{"formula": "NiPdSi2", "sg": "Pmc21, orthorhombic", "case": "-2% equibiaxial strain in (100)", "xc": "PET-OMat-S (machine-learned potential)", "atomic volume [Å^3/atom]": 13.4}
{"formula": "Mo", "sg": "Im-3m, cubic", "xc": "AM05", "atomic volume [Å^3/atom]": 15.3, "lab value": "volume = 15.58 Å³/atom (diffraction)"}
{"formula": "MoTi3Si4", "sg": "Pmmm, orthorhombic", "xc": "DFT (LDA)", "D(E) averaged from about 0.2 eV below to about 0.2 eV above E_F [states/eV per atom]": 0.595}
{"formula": "SnSiSSe3", "case": "sheet, +1.2% biaxial strain in its plane", "xc": "DFT (LDA)", "calculated E_g [eV]": 0.00}
{"formula": "Cd2Pb3Se5", "sg": "C2/m, monoclinic", "case": "ε_biax = +2% in the (001) plane, all other strains zero", "xc": "DFT (r2SCAN)", "mean nearest-neighbour distance [Å]": 2.892, "shortest Cd nearest-neighbour distance [Å]": 2.804, "maximum distance from Cd to its first-shell neighbors [Å]": 3.098}
{"formula": "Al2Ni3Sb2", "sg": "Cm, monoclinic", "case": "+3.6% [001]/[010] shear strain", "xc": "DFT (PBE)", "mean nearest-neighbour distance [Å]": 2.494, "shortest Al nearest-neighbour distance [Å]": 2.458, "maximum distance from Al to its first-shell neighbors [Å]": 3.185}
{"formula": "HfTiO4", "sg": "P21", "case": "-0.75% biaxial strain in the (001) plane", "xc": "PET-OMat-S+D3(BJ) (machine-learned potential)", "atomic volume [Å^3/atom]": 10.5}
{"formula": "Cd2AsI", "sg": "P3m1, trigonal", "xc": "PET-OMat-S+D3(BJ) (machine-learned potential)", "ΔE_f [eV per atom]": -0.27}
{"formula": "GdTiO3", "sg": "Pm-3m", "xc": "MACE-MPA-0 (machine-learned potential)", "remark": "without LO-TO splitting", "highest phonon wavenumber at q = 0 (without LO–TO splitting) [cm^-1]": 614}
{"formula": "ordered Sn0.3125Ge0.6875", "sg": "Pmm2, orthorhombic", "case": "ε_biax = +1.5% in the (010) plane, all other strains zero", "xc": "GFN1-xTB (tight binding)", "E_strain [meV per atom]": 5.553, "mean biaxial stress (tension positive) [GPa]": 2.120}
{"formula": "ordered InP0.5Sb0.5", "sg": "P-4m2, tetragonal", "case": "33% unlike-species pairs, P-4m2 ordering", "xc": "LAK", "calculated E_g [eV]": 0.24}
{"formula": "HfNI", "case": "isolated sheet", "xc": "DFT (PBE)", "unit-cell parameter a [Å]": 3.705, "mean nearest-neighbour distance [Å]": 2.450, "out-of-plane distance between the outermost atoms [Å]": 6.952}
{"formula": "Cu2ClI", "sg": "P4mm", "xc": "PBEsol0", "calculated E_g [eV]": 2.49}
{"formula": "CdIrLi2", "sg": "F-43m, cubic", "xc": "PET-OMAD-S (machine-learned potential)", "ΔE_f [eV per atom]": -0.04}
{"formula": "GeBi4Te7", "sg": "P-3m1", "xc": "rev-vdW-DF2", "atomic volume [Å^3/atom]": 33.3}
{"formula": "HfWO5", "sg": "Pmn21", "case": "+2% biaxial strain in the (100) plane", "xc": "MACE-MPA-0 (machine-learned potential)", "atomic volume [Å^3/atom]": 15.1}
{"formula": "rock-salt KF", "xc": "SevenNet-0 (machine-learned potential)", "speed of sound (longitudinal, polycrystalline) [km s⁻¹]": 4.214, "transverse acoustic velocity v_T in polycrystalline form [km s⁻¹]": 2.338, "Debye temperature derived from elastic moduli [K]": 286.1, "lab value": "longitudinal speed of sound = 4.641 km/s (298 K), transverse speed of sound = 2.59 km/s (at 298 K), Debye temperature = 336 K (from elastic constants at 4.2 K)"}
{"formula": "CaCdAsBr", "sg": "P-6m2", "case": "on the lattice of CaCdAsCl", "xc": "DFT (PBE)", "remark": "doubtful", "modulus of rigidity (Hill average) [GPa]": 7.89, "E_VRH [GPa]": 22.41, "elastic stiffness constant C11 [GPa]": 68.39, "elastic stiffness constant C12 [GPa]": 65.98, "elastic stiffness constant C13 [GPa]": 13.20, "elastic stiffness constant C33 [GPa]": 98.38}
{"formula": "AgNiPdSn", "sg": "P3m1", "xc": "DFT (r2SCAN)", "remark": "doubtful: it includes the strain energy of another functional's geometry", "ΔE_f [eV per atom]": 0.20}
{"formula": "GaTlS2", "sg": "P3m1, trigonal", "xc": "PBE+D3(BJ)", "remark": "doubtful: the gap is so narrow that the bands may be inverted", "effective mass of electrons [m_e]": 0.08}
{"formula": "Mg2LaKO4", "sg": "P4/mmm, tetragonal", "case": "+3% equibiaxial strain in (001)", "xc": "DFT (PBEsol)", "unit-cell parameter a [Å]": 4.156, "cell parameter along the c axis [Å]": 7.050, "density ρ [g/cm³]": 3.962, "mean nearest-neighbour distance [Å]": 2.246, "shortest Mg nearest-neighbour distance [Å]": 2.084, "maximum distance from Mg to its first-shell neighbors [Å]": 2.084}
{"formula": "WHfLi2O6", "sg": "R3, rhombohedral", "case": "uniaxially strained by -4.5% along [0001], zero transverse strain", "xc": "PW91", "remark": "doubtful", "hole effective mass m_h* harmonically averaged over directions [m_e]": 3.247}
{"formula": "alpha-quartz-type BeF2", "case": "+1.5% equibiaxial strain in (0001)", "xc": "HSE06@PBE", "calculated min. direct gap [eV]": 10.77}
{"formula": "P-WCu2S4", "case": "+1.5% equibiaxial strain in (001)", "xc": "PET-OMAD-S+D3(BJ) (machine-learned potential)", "E_strain [meV per atom]": 3.751, "mean biaxial stress (tension positive) [GPa]": 1.980}